ordered Hg₀.₅Zn₀.₅Te (R3m), +3% shear strain between [1-100] and [0001] | r²SCAN | mean distance to the nearest neighbour 2.712 Å | shortest distance from Hg to its first shell of neighbours 2.801 Å | longest distance from Hg to its first shell of neighbours 2.825 Å
ZrSiO4 (Cmmm) | PBEsol | longest distance from Si to its first shell of neighbours 1.884 Å
zinc blende Si₀.₅Ge₀.₅ (F4̄3m) | PBE0@PBE | calculated smallest direct gap 3.179 eV
MgAgZn₂ intermetallic (Fm3̄m), at 8 GPa | LDA | density of states within about 0.2 eV of the Fermi level 0.217 states/eV per atom | mean Fermi velocity 12.85 10⁵ m/s
rock-salt ZnS (Fm-3m) | optB88-vdW | volume 16.8 Å³/atom; vs experimental value: ZnS (16-layer polytype, P63mc): volume = 19.78 Å³/atom (diffraction)
ZnIn2Se4 (I-4) | HSE06@PBE | calculated band gap 1.70 eV; vs experimental value: band gap = 1.82 eV (defect chalcopyrite, photoelectric)
InAl₂Sb₃ (indium aluminum antimonide) (P3m1) | PBE0@PBE | calculated band gap 1.75 eV
RuFeTe₄ (ruthenium iron telluride) (P2/m) | LDA (remark: doubtful) | shear modulus (Hill average) 80.30 GPa | Young's modulus (Hill average) 197.8 GPa | Poisson's ratio (Hill average) 0.231 | longitudinal speed of sound in a polycrystal 5.116 km/s | transverse speed of sound in a polycrystal 3.025 km/s | elastic Debye temperature 361.3 K
Al₃In₃PAs₅ (Cm), -1.5% uniaxial strain along [001] | LDA | hole mass (harmonic mean over directions) 0.125 m_e
Cu₃Al intermetallic (P6₃/mmc) | WC | density of states within about 0.2 eV of the Fermi level 0.303 states/eV per atom
rock salt VC | MS2 (remark: without LO-TO splitting) | top optical phonon 548 cm-1
KTaO3 (Pm-3m) | PBE0 | calculated smallest direct gap 4.909 eV; vs experimental value: smallest direct gap = 4.15 eV (295 K, spectroscopic ellipsometry)